Computed values

- La3RuSn (space group Pm-3m), at p = 2 GPa: SCAN atomic volume 30.7 Å³ per atom
- C12H8N2O4 (space group P-1), at p = 2 GPa: rVV10 atomic volume 8.5 Å³ per atom; vs measured: C12H8N2O4 (P-1) at ambient pressure: volume = 9.78 Å³/atom (298 K, diffraction)
- Co3NiPd2Pt2 (space group I-4m2), -1.5% isotropic strain within the (100) plane: PET-OMat-S (machine-learned potential) atomic volume 13.1 Å³ per atom
- W2MoSe4Te2 (space group P3m1): rev-vdW-DF2 atomic volume 22.8 Å³ per atom
- InNTi3 (space group Pm-3m), +1% isotropic strain within the (001) plane: PET-OMat-S (machine-learned potential) atomic volume 15.0 Å³ per atom
- palladium(II) selenide (PdSe) (space group P63/mmc): vdW-DF3-opt2 atomic volume 18.4 Å³ per atom; vs measured: PdSe (P42/mbc): volume = 19.50 Å³/atom (153 K, diffraction)
- PPbPt5 (space group P4/mmm): r2SCAN atomic volume 16.5 Å³ per atom
- C16H4Cl4N4 (space group P-1), at p = 6 GPa: r2SCAN+D3(BJ)-ATM atomic volume 10.1 Å³ per atom; vs measured: C16H4Cl4N4 (P-1) at ambient pressure: volume = 12.89 Å³/atom (296 K, diffraction)
- HfZrNi2Au2Al2 (space group P3m1): MS-PBEl atomic volume 16.3 Å³ per atom
- Al4Cu2Pt (space group C2/m): LDA atomic volume 13.6 Å³ per atom
- magnesium orthogermanate (Mg2GeO4) (space group Fd-3m), at p = 10 GPa: WC atomic volume 9.7 Å³ per atom; vs measured: Mg2GeO4 (Fd-3m) at ambient pressure: volume = 10.01 Å³/atom (diffraction)
- ordered Cd0.5Hg0.5Se (space group P4/mmm), at p = 1 GPa: PBEsol atomic volume 22.4 Å³ per atom